Compound; Symmetry; System; experimental value; Theory; Remark; Result
monoclinic HfZrGe2O8; Pm, #6; -; -; PBEsol; -; directionally averaged hole effective mass (harmonic mean) 2.185 m0
orthorhombic Fe2Pt3Ni3; Cmmm, #65; +3% strain applied along the [010] axis; -; MACE-MPA-0 (machine-learned potential); -; "E(ε) − E(0) 7.383 meV atom⁻¹; uniaxial stress σ (positive in tension) 6.056 GPa"
Sc2Fe17C3; R-3m; -; -; WC; -; "density of states within about 0.4 eV of the Fermi energy 1.085 states/eV per atom; spin polarization near E_F -4.38 %; maximum local spin moment 2.288 Bohr magnetons"
orthorhombic Ag5CuSn2; Pmm2, #25; -; -; SevenNet-l3i5 (machine-learned potential); -; formation enthalpy 0.01 eV atom⁻¹
hexagonal close-packed iridium; -; -; -; GFN1-xTB (tight binding); -; lowest zone-center optical phonon frequency (negative if imaginary) 65.03 1/cm
hexagonal tungsten disilicide; P6222, #180; (0001)-plane biaxial strain: -4.5%; -; PBE; -; strain perpendicular to the (0001) plane 3.447 %
orthorhombic PdPtSi2; Pmn21, #31; -; -; MACE-MPA-0 (machine-learned potential); -; bulk modulus B_0 165 GPa
trigonal PbAl2ZrO6; P-3m1, #164; -; -; PBE; -; average electron effective mass 1.47 m0
orthorhombic AuAg3; Pmmn, #59; -; -; PBEsol; -; density of states within about 0.2 eV of the Fermi energy 0.242 states/eV per atom
rhombohedral BaNb3O6; R3m, #160; -1% strain applied along the [0001] axis; -; PBEsol; -; ⟨ε_⊥⟩ 0.133 %
tetragonal SrTiO3; I4/mcm; +3% shear strain between [110] and [001]; SrTiO3 (perovskite, I4/mcm): band gap = 3.25 eV (single crystal, 8 K, time-gated photoluminescence); r²SCAN; -; calculated energy band gap 2.45 eV
cubic FeIrNi2; Fm-3m, #225; -; -; PBE; doubtful; atomic volume 11.8 A^3/atom
tetragonal Lu2CH2; I-4m2, #119; -; -; rSCAN; -; directionally averaged hole effective mass (harmonic mean) 0.487 m0
orthorhombic Hf2CoNi3Si4; C222, #21; (100)-plane biaxial strain: -2.25%; -; WC; -; net spin moment 0.05 μB/atom
hexagonal ordered Ga0.25Sc0.75N; P-6m2, #187; -; -; HSE06; -; calculated minimum direct band gap 2.302 eV
cubic AlSb (aluminum antimonide); F-43m, #216; -; smallest direct gap = 2.22 eV (zincblende, 298 K, electroreflectance); HSE06; -; calculated minimum direct band gap 2.285 eV
rhombohedral InF3 (indium fluoride); R-3c, #167; -; -; AM05; doubtful; directionally averaged hole effective mass (harmonic mean) 3.031 m0
K2Sn2Se5; C2/c; +1% biaxial strain in the (010) plane; -; PET-OMat-S (machine-learned potential); -; "E(ε) − E(0) 0.726 meV atom⁻¹; mean in-plane stress σ_∥ (positive = tensile) 0.360 GPa"
TaMoCo6; P4/mmm; -; -; SevenNet-0 (machine-learned potential); -; atomic volume 11.9 A^3/atom
monoclinic Sn2PtS5Se; Cm, #8; (100)-plane biaxial strain: +1%; -; PBE; -; calculated minimum direct band gap 1.112 eV
RhNi2Cu2Al5; Cm; +1.5% shear strain between [001] and [010]; -; PET-OMat-S (machine-learned potential); -; "E(ε) − E(0) 0.567 meV atom⁻¹; shear stress component 0.881 GPa"
orthorhombic ordered Si0.5Ge0.5; Imm2, #44; lattice fixed to that of SiSn; Si0.5Ge0.5 (alloy, amorphous): optical gap = 1.43 eV (film, hydrogenated a-Si,Ge:H, about 50 at.% Ge, magnetron sputtered, Tauc plot); HSE06; -; calculated energy band gap 0.00 eV
orthorhombic ZnFeNiO4; Imma, #74; (100)-plane biaxial strain: +0.5%; -; PBE; -; "lattice parameter a 5.776 Å; unit-cell edge length b 5.856 Å; c-axis lattice parameter 8.405 Å; density 5.700 g/cc; mean distance to the closest neighbouring atom 1.926 Å; min. Ni–1NN distance 1.978 Å"
orthorhombic Ba2SrTi3O9; Cmmm, #65; (001)-plane biaxial strain: -1%; -; r²SCAN; doubtful; directionally averaged hole effective mass (harmonic mean) 1.190 m0